Mg<sub>6</sub>GeO<sub>8</sub> (space group Fm-3m) was studied in PET-OMat-S (machine-learned potential), where its lowest optical phonon frequency at Γ (imaginary shown as negative) equals 196.8 cm^-1, its average κ<sub>L</sub> at 300 K equals 11.80 W/(m K) and its mean phonon thermal conductivity κ<sub>ph</sub> at 300 K, excluding phonon-isotope scattering equals 12.07 W/(m K).
Ti3Zr3Au2 (space group R32) (on the lattice of Ti3Nb3Au2) was studied in r²SCAN, where its ab-plane electron-phonon resistivity at 300 K equals 36.35 μΩ-cm, its 300 K lattice-scattering resistivity along c equals 36.20 μΩ-cm, its λ<sub>e</sub>-ph equals 0.426 and its electron mean free path (EMFP) at 300 K equals 4.362 nm.
Within optB86b-vdW, Lu<sub>3</sub>NbO<sub>7</sub> (space group Cmcm) (remark: doubtful: it includes the strain energy of another functional's geometry) is found to have a formation enthalpy of -3.51 eV atom⁻¹.
Within PBEsol, Pb<sub>7</sub>Si<sub>3</sub> (space group R3m) is found to have a V/N of 33.1 Å³/atom.
Ag<sub>2</sub>ZnCl<sub>4</sub> (space group I-42m) was studied in r²SCAN, where its formation enthalpy equals -0.93 eV atom⁻¹.
Within BEEF-vdW, WNi<sub>6</sub>Sn (space group P4/mmm) is found to have a calculated electronic band gap of 0.00 eV.
SrSiNb<sub>2</sub>O<sub>8</sub> (space group C2/m) was studied in PBEsol, where its hole effective mass (harmonic mean over directions) equals 1.566 mₑ, its shear modulus (VRH average) equals 31.78 GPa, its aggregate Young's modulus Y (VRH) equals 79.64 GPa, its Poisson's ratio (Voigt–Reuss–Hill average) equals 0.253 and its longitudinal sound speed in the polycrystalline material equals 4.808 km/s.
NaAlAsH (space group P6<sub>3</sub>mc) was studied in PBEsol (remark: without LO-TO splitting), where its maximum zone-center phonon frequency (no LO-TO splitting) equals 1604 cm^-1.
Within LDA, Cu<sub>2</sub>CdZrS<sub>2</sub>Se<sub>2</sub> (space group Fmm2) (remark: doubtful: it includes the strain energy of another functional's geometry) is found to have a formation enthalpy of -0.68 eV atom⁻¹.
ordered Ba<sub>0.5</sub>Sr<sub>0.5</sub>Ge<sub>2</sub>Sb<sub>2</sub> (space group P2/m) was studied in r2SCAN+rVV10, where its formation enthalpy equals -0.34 eV atom⁻¹.
Within rev-vdW-DF2, TiAgZnAl (space group F-43m) is found to have a V/N of 16.0 Å³/atom.
Within HISS, MgV2O5 (space group Cmcm) is found to have a highest spin moment of any atom of 0.792 μB.
P<sub>4</sub>O<sub>2</sub>S<sub>2</sub>TeSe (space group Cm) was studied in HSE06+D3(BJ), where its V/N equals 17.9 Å³/atom.
Within PBEsol, Zr<sub>2</sub>MoPd (space group P4/mmm) (in the unit cell of Ti<sub>2</sub>MoPd) is found to have a N(E) within ~0.2 eV of E<sub>F</sub> of 0.515 states/eV per atom and a Fermi velocity averaged over the Fermi surface of 3.550 10⁵ m/s.
Within LDA, fluorite-type SrF<sub>2</sub> is found to have a V/N of 15.0 Å³/atom. In experiments on it, the volume is 15.54 Å³/atom (diffraction).
LaMnCoGe<sub>2</sub> (space group I-4m2) was studied in HSEsol, where its magnetic moment equals 1.17 μB/atom.
Within PBEsol, Be3Zn2SeTe4 (space group R3m) (-0.75% uniaxial strain along [11-20]) (remark: without LO-TO splitting) is found to have a maximum zone-center phonon frequency (no LO-TO splitting) of 522 cm^-1.
Sr<sub>2</sub>CdO<sub>3</sub> (space group I4/mmm) (P = 4 GPa) was studied in PBEsol, where its V/N equals 15.0 Å³/atom.
CuNiH<sub>3</sub> (space group Pm-3m) (in the unit cell of LiNiH<sub>3</sub>) was studied in WC, where its magnetic moment equals 0.00 μB/atom.
Within PBEsol, La<sub>4</sub>SnSe<sub>3</sub> (space group I4/mmm) is found to have a single-crystal elastic constant C33 of 174.0 GPa, a single-crystal elastic constant C44 of 19.45 GPa, a Poisson's ratio (Voigt–Reuss–Hill average) of 0.278, a longitudinal sound speed in the polycrystalline material of 4.194 km/s, an isotropic aggregate V<sub>S</sub> of 2.326 km/s and a Debye temperature from elastic wave velocities of 251.0 K.
Within HISS, wurtzite CdO (space group P6<sub>3</sub>mc) (+1.5% equibiaxial strain in (10-10)) is found to have a calculated lowest direct band-gap energy E<sub>dir</sub> of 1.847 eV, a strain energy per atom of 2.331 meV per atom and a mean in-plane stress σ<sub>∥</sub> (positive = tensile) of 1.565 GPa. Measurements on CdO (Fm-3m) find a smallest direct gap of 2.22 eV (polycrystal, optical, degenerate n-type, annealed at 800 C, Burstein-shifted, photocurrent spectroscopy).
Within r²SCAN, Mg<sub>2</sub>ScTaO<sub>6</sub> (space group R3) (+1.5% biaxial (0001) strain at constant perpendicular cell length) is found to have an ε<sub>s</sub> of 19.8.
Within SOGGA, CaRh3Sn2 (space group P6mm) (remark: doubtful) is found to have a N(E) within ~0.2 eV of E<sub>F</sub> of 0.515 states/eV per atom.
FrAu<sub>2</sub>CuTe<sub>2</sub> (space group C2/m) was studied in r²SCAN, where its hole effective mass (harmonic mean over directions) equals 0.542 mₑ.